DFT results

BeAl2O4 (P-3m1, no. 164) / r²SCAN / modulus of rigidity 152 GPa / E 372 GPa [experiment: BeAl2O4 (Pnma): shear modulus 160 GPa (single crystal, aggregate average of measured single-crystal elastic constants), Young's modulus 446 GPa]
YScO3 (P63cm) / r²SCAN / modulus of rigidity 76 GPa / E 197 GPa
ZrGa3 (I4/mmm) / r²SCAN / modulus of rigidity 83 GPa / E 198 GPa
Ca3CdZnAs2Se2 (R3m, no. 160) / r²SCAN / modulus of rigidity 34 GPa / E 85 GPa
W7PoO24 (P-1) / r²SCAN+U / modulus of rigidity 56 GPa / E 126 GPa
GaAl2N3 (Imm2, no. 44) / r²SCAN / modulus of rigidity 125 GPa / E 312 GPa
Ba3AcAl8 (Pmma) / r²SCAN / modulus of rigidity 30 GPa / E 73 GPa
HoOI (P4/nmm, no. 129) / r²SCAN / modulus of rigidity 20 GPa / E 48 GPa
GdSiPN4 (I-4) / r²SCAN / modulus of rigidity 81 GPa / E 205 GPa
Zr2Be17 (R-3m, no. 166) / r²SCAN+rVV10 / modulus of rigidity 152 GPa / E 329 GPa [experiment: Young's modulus 310 GPa (266 K)]
CsBa6TiRu4O18 (P-3m1, no. 164) / r²SCAN+rVV10 / modulus of rigidity 43 GPa / E 109 GPa
NiIr3Pt3Au3 (R-3m, no. 166) / r²SCAN / modulus of rigidity 68 GPa / E 186 GPa